Calculated properties

* AgCuPd₂La₂Ca₂ (Cm, #8): MACE-MPA-0 (machine-learned potential) mean atomic volume 25.7 Å³/atom
* VMo₃S₈ (P-6m2, #187), -0.75% biaxial strain in the (0001) plane: rev-vdW-DF2 mean atomic volume 17.4 Å³/atom
* Mo₃Ta₄ (C2/m, #12), +1% biaxial strain in the (001) plane: EAM (force field) mean atomic volume 17.1 Å³/atom
* Mg3Se2S (Pm): PBEsol mean atomic volume 24.9 Å³/atom
* Cr₇V (I4/mmm, #139), at 2 GPa: SevenNet-l3i5 (machine-learned potential) mean atomic volume 11.7 Å³/atom
* Bi₃Se₄ (R-3m, #166), at 1.5 GPa: rev-vdW-DF2 mean atomic volume 28.1 Å³/atom [measured: Bi3Se4 (R-3m) at ambient pressure: volume = 29.67 Å³/atom (diffraction)]
* Bi₂Sr₅OTe (P4/mmm, #123): HSE06 mean atomic volume 33.4 Å³/atom
* Ti2CuAl2 (R3m), -1% uniaxial strain along [0001]: PET-OMAD-S (machine-learned potential) mean atomic volume 15.3 Å³/atom
* NiUBa₂O₆ (Fm-3m, #225): PBEsol mean atomic volume 14.0 Å³/atom
* Os₃Mo (Pmmn, #59), +0.75% biaxial strain in the (100) plane: r2SCAN+SOC mean atomic volume 14.5 Å³/atom
* Zn3CuO (Pm-3m): PBEsol mean atomic volume 13.4 Å³/atom
* TiSSe (I2₁2₁2₁, #24), +2% uniaxial strain along [010]: PBEsol mean atomic volume 25.9 Å³/atom
* ordered Cs₀.₅Rb₀.₅H (P4/mmm, #123), -2.4% biaxial strain in the (110) plane: PBEsol+D3(BJ) mean atomic volume 21.9 Å³/atom
* Ga₂Li₂Y (I4/mmm, #139): r²SCAN mean atomic volume 18.4 Å³/atom
* CaSr₂I₆ (C2/m, #12): PET-OMat-S+D3(BJ) (machine-learned potential) mean atomic volume 43.1 Å³/atom
* Pt₃Se₄Te₂ (Cm, #8): rev-vdW-DF2 mean atomic volume 22.0 Å³/atom
* ordered Sr₀.₅Ca₀.₅O₂ (C2, #5): PBEsol mean atomic volume 13.7 Å³/atom
* Pt₄ScSr₃ (P4/mmm, #123): r²SCAN mean atomic volume 22.6 Å³/atom
* GaLa₂O₂ (I4/mmm, #139): PBEsol mean atomic volume 21.6 Å³/atom
* In₃Pt₄Ge (I4/mmm, #139): HSE06 mean atomic volume 17.2 Å³/atom
* Zn₃Be₂Se₃Te₂ (R3m, #160), at 1 GPa: PBEsol mean atomic volume 22.0 Å³/atom
* CuNi₂ (P2/m, #10): PBEsol mean atomic volume 10.7 Å³/atom
* Ni₃Mn₂ (R-3m, #166), -3.6% biaxial strain in the (10-10) plane: MEAM (force field) mean atomic volume 11.1 Å³/atom
* Mo3Pt5 (Pmm2): PBEsol mean atomic volume 15.0 Å³/atom
* ordered Mg₀.₆Zn₀.₄Se₀.₄Te₀.₆ (Imm2, #44): PBEsol mean atomic volume 28.5 Å³/atom
* Cd4SeTeS2 (Amm2), +1.6% biaxial strain in the (100) plane: LDA mean atomic volume 27.7 Å³/atom
* TaScO₄ (Cmmm, #65), +2% uniaxial strain along [010]: rSCAN mean atomic volume 12.1 Å³/atom
* Au₃Ti (Pmmn, #59): EAM (force field) mean atomic volume 17.6 Å³/atom
* IrSrGe₃ (I4mm, #107), -0.75% uniaxial strain along [110]: PBEsol mean atomic volume 19.9 Å³/atom
* Sn₃MgO₄ (P4mm, #99), at 1 GPa: r2SCAN+D3(BJ) mean atomic volume 16.7 Å³/atom
* double perovskite YbNaCs₂Cl₆, -1.2% biaxial strain in the (001) plane: r²SCAN mean atomic volume 29.6 Å³/atom
* Ni₂PtSi₄ (R-3m, #166): LDA mean atomic volume 13.3 Å³/atom